Simulation summary

Crystal	Space group	System	Method	Result	experiment
Fe6 Hg1 O8	Fm-3m	-	PBE+U	cell length a 9.616 Å	-
rock-salt VN	Fm-3m	-	PBE	average DOS within approximately ±0.2 eV of the Fermi level 0.860 states/eV per atom; mean carrier speed at the Fermi energy 4.367 10⁵ m/s	-
Mo5 N7 W2	P-6m2	-2.25% biaxial strain parallel to (0001)	PBE	average DOS within approximately ±0.4 eV of the Fermi level 0.543 states/eV per atom; energy relative to the unstrained structure 21.88 meV atom⁻¹; mean in-plane stress σ<sub>∥</sub> (positive = tensile) -15.60 GPa	-
Co2 Pd1 Pt1	Cmmm	-2% [001] uniaxial strain	PBE	average DOS within approximately ±0.2 eV of the Fermi level 1.139 states/eV per atom; mean carrier speed at the Fermi energy 3.277 10⁵ m/s; spin polarisation near the Fermi level -68.25 %; largest local magnetic moment (spin contribution) 1.899 Bohr magnetons; uniaxial stress (+ tensile, − compressive) -6.792 GPa	-
Al1 B3 N4	C2/m	-	rVV10	shortest N nearest-neighbour distance 1.445 Å; longest N–neighbour distance in the first coordination sphere 1.560 Å	-
Al4 N5 Y1	C2/m	-	r2SCANh	calculated electronic band gap 2.98 eV	-
Bi2 Mn3 Zr3	R32	ferromagnetic	AM05	average DOS within approximately ±0.4 eV of the Fermi level 1.062 states/eV per atom; spin polarisation near the Fermi level -12.38 %; largest local magnetic moment (spin contribution) 2.702 Bohr magnetons	-
gallium nitride (GaN)	-	+1.5% biaxial strain parallel to (0001)	PBEsol	calculated electronic band gap 1.73 eV	unstrained GaN (wurtzite, P63mc): band gap = 3.44 eV (300 K)
O8 Si1 Sn2 Ti1	P-1	-	MACE-MPA-0 (machine-learned potential)	enthalpy of formation -2.34 eV/atom	-
L12 AuTi<sub>3</sub>	-	-	PBEsol	average DOS within approximately ±0.2 eV of the Fermi level 1.574 states/eV per atom; Hill-averaged shear modulus G<sub>H</sub> 27.02 GPa; isotropic Young's modulus in the Voigt–Reuss–Hill (VRH) scheme 76.40 GPa; second-order elastic constant C<sub>11</sub> 180.6 GPa; second-order elastic constant C<sub>12</sub> 130.9 GPa; second-order elastic constant C<sub>44</sub> 28.58 GPa	-
ZrNbN2	P-6m2	+1% biaxial strain in the (0001) plane, other dimensions held	MACE-MPA-0 (machine-learned potential)	lowest zone-centre optic mode frequency (negative when imaginary) 158.5 cm-1	-
indium niobate (InNbO<sub>4</sub>)	Cmmm	-	HSE06@PBE	calculated min. direct gap 4.054 eV	-
L10 iron platinum	P4/mmm	+0.5% biaxial strain parallel to (001)	LDA	volume 13.1 A^3/atom	unstrained FePt (P4/mmm): volume = 13.80 Å³/atom (diffraction)
N1 S1 Sn2	P4/mmm	-	PET-MAD-S 1.6 (machine-learned potential)	lowest zone-centre optic mode frequency (negative when imaginary) -281.3 cm-1	-
Al1 Cu3	P4/mmm	-1.5% [001] uniaxial strain	EAM (force field)	energy relative to the unstrained structure 0.622 meV atom⁻¹; uniaxial stress (+ tensile, − compressive) -1.097 GPa	-
L10 iron palladium	-	-	r2SCAN	average DOS within approximately ±0.2 eV of the Fermi level 0.614 states/eV per atom; mean carrier speed at the Fermi energy 5.177 10⁵ m/s; spin polarisation near the Fermi level -59.49 %; largest local magnetic moment (spin contribution) 3.212 Bohr magnetons	ordered moment = 3.01 μB (for Fe, extrapolated from room temperature to 0 K, by neutron diffraction)
Co1 Cu2 Ni2	R3m	-	r2SCAN	average DOS within approximately ±0.2 eV of the Fermi level 0.803 states/eV per atom; spin polarisation near the Fermi level -60.59 %; largest local magnetic moment (spin contribution) 1.910 Bohr magnetons	-
gray arsenic	-	-	PBE	mass per unit volume 5.510 g/cc; mean nearest-neighbour (NN) spacing 2.555 Å; cell length a 3.818 Å; cell parameter along the c axis 10.73 Å; mean bond length between the As site and its 6 nearest neighbours 2.865 Å	density = 5.72 g/cm³ (A7, 298 K), a = 3.76, c = 10.555 Å (powder, 298 K)
ordered Si<sub>0.5</sub>Ge<sub>0.5</sub>	Pmma	-	HSE06	calculated electronic band gap 0.97 eV	Si0.5Ge0.5 (alloy, amorphous): optical gap = 1.43 eV (film, hydrogenated a-Si,Ge:H, about 50 at.% Ge, magnetron sputtered, Tauc plot)
As1 Sb1 Sn1 Zn1	R3m	+2% [1-100] uniaxial strain	PBEsol	energy relative to the unstrained structure 2.467 meV atom⁻¹; uniaxial stress (+ tensile, − compressive) 1.446 GPa	-
W4NbC5	I4/mmm	-	PBE	average DOS within approximately ±0.2 eV of the Fermi level 0.474 states/eV per atom	-
Al1 As1 In2 Sb2	F222	-	LDA	average DOS within approximately ±0.2 eV of the Fermi level 0.397 states/eV per atom	-
LiZn2Tl	I4/mmm	-	SevenNet-l3i5 (machine-learned potential)	second-order elastic constant C<sub>11</sub> 49.81 GPa; second-order elastic constant C<sub>12</sub> 37.62 GPa; second-order elastic constant C<sub>13</sub> 35.25 GPa; second-order elastic constant C<sub>33</sub> 50.30 GPa; second-order elastic constant C<sub>44</sub> 0.18 GPa	-
Al1 Ga1 In1 N3	Cm	(001) in-plane biaxial strain of +3%, no out-of-plane cell relaxation	PET-OMat-S+D3(BJ) (machine-learned potential)	energy relative to the unstrained structure 24.51 meV atom⁻¹; mean in-plane stress σ<sub>∥</sub> (positive = tensile) 9.889 GPa	-